With HSE, we obtain for Sc2Al in P63/mmc a spin contribution to the Sc magnetic moment of 0.20 μ_B.

With HSEsol, we obtain for hexagonal Laves phase ScFe₂ in P6₃/mmc a spin contribution to the Sc magnetic moment of 0.80 μ_B and a spin contribution to the Fe magnetic moment of 2.93 μ_B.

Calculations on tetragonal Sc₂Co in I4/mcm with r2SCAN+D3 yield a spin contribution to the Sc magnetic moment of 0.00 μ_B and a spin contribution to the Co magnetic moment of 0.77 μ_B.

With HSE06+D3, we obtain for hcp Sc a spin contribution to the Sc magnetic moment of 0.46 μ_B.

Calculations on cubic Laves phase ScCo₂ with r2SCAN0 yield a spin contribution to the Sc magnetic moment of 0.53 μ_B and a spin contribution to the Co magnetic moment of 2.10 μ_B.

When Sc3In (P63/mmc) is measured, the ordered moment is 0.045 μB (for Sc, zero-field magnetization extrapolated to T = 0). Calculations on Ni3Sn-type Sc₃In with PBE+D3 yield a spin contribution to the Sc magnetic moment of 0.34 μ_B.

Calculations on MgCu2-type ScNi₂ with LDA yield a spin contribution to the Sc magnetic moment of 0.00 μ_B and a spin contribution to the Ni magnetic moment of 0.00 μ_B.